DFT (PBEsol) run on SrZrSe3 (Pnma, orthorhombic) finished: calculated minimum direct band gap = 0.261 eV
LC-ωPBE run on LuScTa2N4O2 (Fmm2) finished: calculated minimum direct band gap = 6.926 eV, median photon energy of the optical transitions = 11.17 eV
DFT (PBEsol) run on columbite CdNb2O6 finished: calculated minimum direct band gap = 3.640 eV
HSE06 hybrid DFT run on ramsdellite TiO2 (Pnma), +3% uniaxial strain along [010], other dimensions held finished: calculated minimum direct band gap = 4.158 eV, harmonic mean of the directional hole effective masses = 1.578 m_e, elastic strain energy = 11.45 meV per atom, tension-positive uniaxial stress = 10.34 GPa; vs experiment: unstrained TiO2 (anatase, I41/amd): smallest direct gap 3.98 eV (experiment quoted from earlier work), hole mass 0.8 m_e
HSE06 hybrid DFT run on Pb2HgZnS4 (R3m) finished: calculated minimum direct band gap = 1.983 eV
r2SCANh run on Pb5SnS5Se (Pm, monoclinic) finished: calculated minimum direct band gap = 0.646 eV
DFT (PBEsol) run on Ga2Al3P5 (Cm, monoclinic) finished: calculated minimum direct band gap = 1.954 eV
HSE06+D3(BJ) run on CBr4N2S3 (Pna21, orthorhombic), 2 GPa finished: calculated minimum direct band gap = 2.163 eV, harmonic mean of the directional hole effective masses = 2.049 m_e
DD-r2SCANH run on Cs2LiRhF6 (P-3m1, trigonal), +2% [11-20] uniaxial strain, lateral dimensions fixed finished: calculated minimum direct band gap = 7.886 eV
PBEsol0 run on Sn2S3Se (P-1, triclinic), -2.4% equibiaxial strain in (001) finished: calculated minimum direct band gap = 2.072 eV
PBEsol+D3 run on C28H14O6 (P21/c) finished: calculated minimum direct band gap = 0.406 eV
mBJ run on Ga2Al3AsSb4 (Cm), -2% uniaxial strain along [010] finished: calculated minimum direct band gap = 1.080 eV
WC run on B7Bi3As2Sb2 (R3m, rhombohedral) finished: calculated minimum direct band gap = 0.257 eV
PBE0 run on K2HgSiTe4 (I-42m, tetragonal) finished: calculated minimum direct band gap = 2.350 eV
DD-RSH-CAM run on Rb2GeSb2 (Ibam), on the lattice of Rb2SnSb2 finished: calculated minimum direct band gap = 1.372 eV
M06-SX run on ZnSn2O3 (P4mm, tetragonal) finished: calculated minimum direct band gap = 2.419 eV